Simulation summary

The (110) face of AgYCs2F6 [No. 225] (10.0 Å thick) was studied in r2SCAN meta-GGA, where its computed band gap equals 3.09 eV.
Within DFT-LDA, the (100) surface of In2GaAs3 [I-4m2] (4.2 Å film) is found to have an ionization energy of 5.24 eV.
Within DFT (PBE), the (100) face of PdPtSi2 [No. 31] (5.3 Å thick) (remark: doubtful: it includes the strain energy of another functional's geometry) is found to have a surface energy of 1.55 J/m2.
The (110) face of SC16 GaAs (4.9 Å thick) was studied in HSE06 hybrid DFT (remark: doubtful: the cells may differ in a second way, such as a distortion that only some of them made, so their differences needn't come from the stated change), where its ionization energy equals 5.26 eV. Experiment gives GaAs (zinc blende, F-43m) an ionisation energy of 5.5 eV (single crystal, (110) face, cleaved in UHV).
The (11-20) surface of Al2NP [R3m] (6.9 Å film) was studied in DFT (PBEsol), where its mean distance to the nearest neighbour equals 1.972 Å, its distance between the film's outermost nuclei equals 6.323 Å and its shortest distance between two atoms equals 1.821 Å.
Mg3AlScO6 [Cm] was studied in RPBE, where its computed band gap equals 2.87 eV.
Within WC, N replacing O (4-fold site) in Al3InO6 [No. 146] (with 16.7% nitrogen) is found to have a net spin moment of the cell of 1 μB and a largest spin moment on one atom of 0.540 μB.
Within DFT (PBE), the (110) face of zinc-blende CdS [No. 216] (18.5 Å thick) is found to have an electron affinity of 4.56 eV. In the lab, CdS (P63mc) shows an electron affinity of 4.8 eV (single crystal, photoemission).
Within DFT (PBE), neutral Ge on the Zn site in ZnMgGeO4 [No. 24] (supercell size: 28 atoms, reference: pure elements) is found to have a defect formation energy of 1.82 eV.
Within rVV10, a freestanding sheet of orthorhombic GeS [No. 62] (3 ML) (remark: doubtful) is found to have a mean electron mass of 1.69 m_e.
The (001) face of ZrS2 [No. 14] (12.4 Å thick) was studied in r2SCAN meta-GGA, where its electron affinity equals 4.33 eV.
Within PBE+D3, a film with its surfaces parallel to the (110) planes of Ca2SrPBi (thickness: approx. 9 Å, indexing: ordered cell) is found to have an ionization energy of 3.57 eV.